[HSE06@PBE] (11-20) trigonal ordered Ga0.25Al0.75N surface [P3m1], 6.3 Å thick: calculated band gap = 3.68 eV; vs experiment: Ga0.25Al0.75N (alloy, P63mc): band gap = 5.2 eV (film, doped, 295 K, photoluminescence)
[DFT (PBEsol)] trigonal Cu8Ag4Ni3Co [P3m1]: formation energy = 0.18 eV per atom
[DFT-LDA] Al, (001) film, about 10 Å thick, with In for the outermost Al: density of electronic states g(E) within roughly 0.2 eV on either side of the Fermi level = 0.399 states/eV per atom
[PBE+D3(BJ)] (010) monoclinic GeSiN2O surface [Cc], 8.4 Å thick: conduction band minimum below the vacuum level = 4.24 eV
[DFT (PBE)] (110) cubic AlFe2W surface [Fm-3m], 8.3 Å thick (remark: not the ground state): density of electronic states g(E) within roughly 0.2 eV on either side of the Fermi level = 0.760 states/eV per atom, near-E_F spin polarization = -39.03 %, maximum local spin moment = 1.241 μ_B
[DFT-LDA] K2MgCrF6 [I4/mmm]: maximum local spin moment = 3.947 μ_B
[DFT-LDA] trigonal ordered Cd0.5Hg0.5Se [P3m1] (remark: doubtful: it includes the strain energy of another functional's geometry): formation energy = -0.35 eV per atom
[DFT (PBEsol)] (110) cubic MnV surface [Pm-3m], 11.9 Å thick (remark: doubtful): work function Φ = 4.85 eV
[DFT (PBE)] monoclinic K5CsCl6 [C2/m], Te_Cl defect (next to 6 K), with 16.7% tellurium: a-axis lattice constant = 16.12 Å, unit-cell parameter b = 4.383 Å, cell length c = 13.39 Å, average bond length at the dopant site (6 nearest neighbors) = 3.534 Å, relative change in volume per atom = 5.481 %
[rev-vdW-DF2] orthorhombic ordered W0.25Mo0.75Te2 [Imm2], V_Te[0] defect (site 1 of 4), simulation box of 24 atoms: average outward breathing displacement of the defect's nearest neighbours = -0.080 Å, displacement d_max of the most displaced host atom = 0.100 Å
[RPBE] (110) CsCl-type AlPd surface, 6.5 Å thick: calculated band gap = 0.00 eV
[rev-vdW-DF2] MnNi2Cl6 [C2/m]: maximum local spin moment = 4.411 μ_B
[LAK] Ti3V2Ge3 [P63/mcm], Fe substituting for V, 1 in 8 (remark: doubtful: it includes the strain energy of another functional's geometry): substitutional energy = 0.83 eV
[PET-MAD-S 1.6 (machine-learned potential)] rhombohedral Ga2CS [R3m]: cell volume per atom = 16.0 Å³/atom
[PET-OMAD-S+D3(BJ) (machine-learned potential)] monoclinic ZrHf2S6 [C2/m], free-standing 2D crystal, 2-layer: cleaving energy = 0.70 J m-2
[r2SCAN+rVV10] monoclinic PtSnS2Se2 [P2/m], free-standing 2D crystal, layer number N = 1: reciprocal of the direction-averaged inverse hole effective mass = 0.513 m₀